First-principles data

(110)-oriented Y5Cu4Al surface (P4/mmm, #123), 9.7 Å thick film by DFT (LDA) → calculated bandgap energy 0.00 eV
wurtzite-stannite Cu2CdSiS4, substitutional Au on the Si site, 1-in-4 replacement by optPBE-vdW (remark: doubtful: it includes the strain energy of another functional's geometry) → substitutional energy 3.24 eV
MgFeNi2C (P4/mmm, #123) by DFT (PBEsol) → V/N 10.6 Å3/atom
Ta3W2N5 (P-6m2, #187), neutral vacant N site (site 2 of 3), 40-atom cell, μi = μi(pure element) by DFT (r2SCAN) → ΔEf 1.88 eV
RhCo3 (P4/mmm), (110) surface, 7.2 Å film by DFT (r2SCAN) → work function 4.52 eV
lutetium tantalate (LuTaO4) (C2/m, #12), (110) facet, 11.3 Å thick film by MACE-MPA-0 (machine-learned potential) → E_surf 0.72 J/m^2
Pd2Au5Zn (Pbam, #55), substitutional Li on the Au site (site 2 of 3), doped with 10% lithium by DFT (LDA) → density of electronic states g(E) within roughly 0.4 eV on either side of the Fermi level 0.270 states/eV per atom
TiMo2S5Se (Cm) by DFT (LDA) (remark: doubtful: it includes the strain energy of another functional's geometry) → formation energy per atom -1.07 eV/atom
Zr8Au (I4/mmm), (100) surface, 14.3 Å film by PET-OMAD-S (machine-learned potential) → E_surf 1.83 J/m^2
Y6As3TeS2 (C2/m, #12), neutral vacant As site (site 1 of 2), supercell size: 36 atoms by hybrid DFT (HSE06) → density of electronic states g(E) within roughly 0.4 eV on either side of the Fermi level 0.335 states/eV per atom
(001)-oriented NbRhNi2 surface (Pmmn, #59), 4.6 Å thick film by DFT (LDA) → calculated bandgap energy 0.00 eV
InAlO3 (Pnma), (100) surface, 10.5 Å film by DFT (PBEsol) → E_surf 1.51 J/m^2
K3TaSe2Po2 (Fmm2), Hf substituting for Ta, 1 in 4 by vdW-DF-cx (remark: doubtful: it includes the strain energy of another functional's geometry) → substitutional energy -0.74 eV
CdClI (P21/m, #11), 2D sheet, thickness of 3 layers by HISS → VBM depth below vacuum 7.40 eV
(110)-oriented MgZr3Ti2 surface (P4/mmm, #123), 8.5 Å thick film by DFT (r2SCAN) → E_surf 1.60 J/m^2
La4SbN2 (P21/m, #11), neutral vacant Sb site, supercell size: 28 atoms by TM → density of electronic states g(E) within roughly 0.4 eV on either side of the Fermi level 0.727 states/eV per atom
Mo2Ru3Ni (P-6m2), (11-20) surface, 5.4 Å film by DFT (PBEsol) → E_surf 2.99 J/m^2
Ru2GeSi (P21, #4) by TPSS → calculated bandgap energy 0.15 eV; vs measured: RuSi0.5Ge0.5 (alloy, P213): band gap 0.2 eV (electrical transport)
BaIrRh2In4 (R-3m, #166) by DFT (LDA) (remark: doubtful: it includes the strain energy of another functional's geometry) → formation energy per atom -0.31 eV/atom
PtNi2Al3 (Pmmm, #47), substitutional In on the Al site (next to 6 Al, 6 Ni and 2 Pt), 1-in-12 replacement by DFT (r2SCAN) → lattice constant a 2.969 Å, cell parameter along the b axis 5.883 Å, unit cell dimension c 8.899 Å, average distance from the dopant site to its 14 nearest neighbors 2.788 Å, relative variation of the volume per atom 2.348 %
Ba4Mg4Ag4Al3Ga (R3m) by DFT (PBEsol) → V/N 28.1 Å3/atom
SrSc4Zn5, (110) surface slab, ca. 7 Å thick, in the ordered crystal's own setting, outermost Sr sites occupied by Na by DFT (PBEsol) → average distance from each atom to its closest neighbor 2.826 Å, out-of-plane distance between the outermost atoms 5.835 Å, nearest-neighbour distance from a substitution site to the rest of the slab 3.310 Å
nickel disulfide (NiS2) (P21/c, #14), 2D sheet, layer number N = 1 by DFT (LDA) → VBM depth below vacuum 5.54 eV
CrW5B8 (C2, #5) by DFT (r2SCAN) → net spin moment 0.13 Bohr magnetons per atom
Pd4Au3Al (I4/mmm, #139), neutral antisite Al on the Au sublattice (next to 4 Al and 8 Pd), supercell size: 32 atoms by hybrid DFT (HSE06) → density of electronic states g(E) within roughly 0.4 eV on either side of the Fermi level 0.217 states/eV per atom
(11-20)-oriented Ni3GeSi surface (P-6m2, #187), 9.5 Å thick film by mBEEF → work function 5.07 eV
diamond cubic silicon (Fd-3m, #227), substitutional Br impurity, 1-in-54 replacement by r²SCAN-L (remark: doubtful) → substitutional energy 2.86 eV
HgZn3S3Te (P3m1, #156), substitutional P on the Te site, 1-in-4 replacement by DFT (r2SCAN) (remark: doubtful: the moment doesn't fit the electron count, so bands are partly filled on this k-mesh) → calculated largest energy gap near the Fermi level 0.244 eV, calculated highest occupied to lowest unoccupied eigenvalue gap 0.000 eV
In4GaAl3Sb8 (R3m, #160), substitutional Cd on the In site (site 1 of 2), 1-in-8 replacement by r²SCAN+SOC (remark: doubtful: it includes the strain energy of another functional's geometry) → substitutional energy 0.55 eV
(10-11)-oriented TaZn3 surface (P63/mmc, #194), 9.4 Å thick film by DFT (PBEsol) → work function 4.39 eV
Ga4TeSeS2, As substituting for Se in a sheet, 1 in 4 by DFT (PBEsol) (remark: doubtful) → work function 5.24 eV
NbVGe2Sb2 (P4mm, #99) by hybrid DFT (HSE06) → density of electronic states g(E) within roughly 0.4 eV on either side of the Fermi level 0.167 states/eV per atom